Within CHGNet 0.3.0+D3(BJ) (machine-learned potential), ordered SnS1.5Se0.5 (space group C2/m, no. 12) (-1% biaxial strain in the (001) plane) is found to have a volume of 22.8 Å³/atom.
Within MACE-MPA-0 (machine-learned potential), CoLiN (space group Pmn21, no. 31) (+1.5% biaxial strain in the (010) plane) is found to have a volume of 9.9 Å³/atom.
ZnHg3S2Se2 (space group P3m1, no. 156) was studied in Stillinger-Weber (force field), where its volume equals 25.1 Å³/atom.
In2O6BrCl (space group R3m, no. 160) was studied in r2SCAN, where its volume equals 17.7 Å³/atom.
CoInAl4 (space group Pm) was studied in MACE-MPA-0 (machine-learned potential), where its volume equals 17.3 Å³/atom.
GaCa2CuTe4 (space group I-42m, no. 121) was studied in vdW-DF-cx, where its volume equals 34.5 Å³/atom.
When CrS (P63/mmc) is measured, the volume is 14.81 Å³/atom (diffraction). Within r2SCAN, chromium(II) sulfide (space group P63/mmc, no. 194) (remark: not the ground state; doubtful) is found to have a volume of 16.7 Å³/atom.
Sb4N6Se (space group Pnnm, no. 58) was studied in HSE06, where its volume equals 21.6 Å³/atom.
ScAl6GaAs8 (space group P3m1) was studied in HSE06, where its volume equals 23.5 Å³/atom.
Within PBEsol, WTi2P2 (space group P4/mbm, no. 127) is found to have a volume of 13.8 Å³/atom.
Within SevenNet-l3i5 (machine-learned potential), Ir3Ge (space group Fm-3m) is found to have a volume of 14.8 Å³/atom.
TiNb2Ru4Al (space group R3m) (R3m order with 25% unlike pairs) was studied in SevenNet-l3i5 (machine-learned potential), where its volume equals 15.2 Å³/atom.
Within r2SCAN, AlCu3Nb (space group Cmcm, no. 63) (-1.5% uniaxial strain along [001]) is found to have a volume of 13.4 Å³/atom.
Experimentally, C5H5NO3S (P21/c) has a volume of 10.26 Å³/atom (298 K, diffraction). Within HSE06+D3, C5H5NO3S (space group P21/c, no. 14) is found to have a volume of 9.7 Å³/atom.
Within r2SCAN, Sr2Bi2S7 (space group Imma) (at 4 GPa) is found to have a volume of 24.8 Å³/atom.
Within SevenNet-l3i5 (machine-learned potential), Ba2CoZnN (space group P4/mmm) is found to have a volume of 24.9 Å³/atom.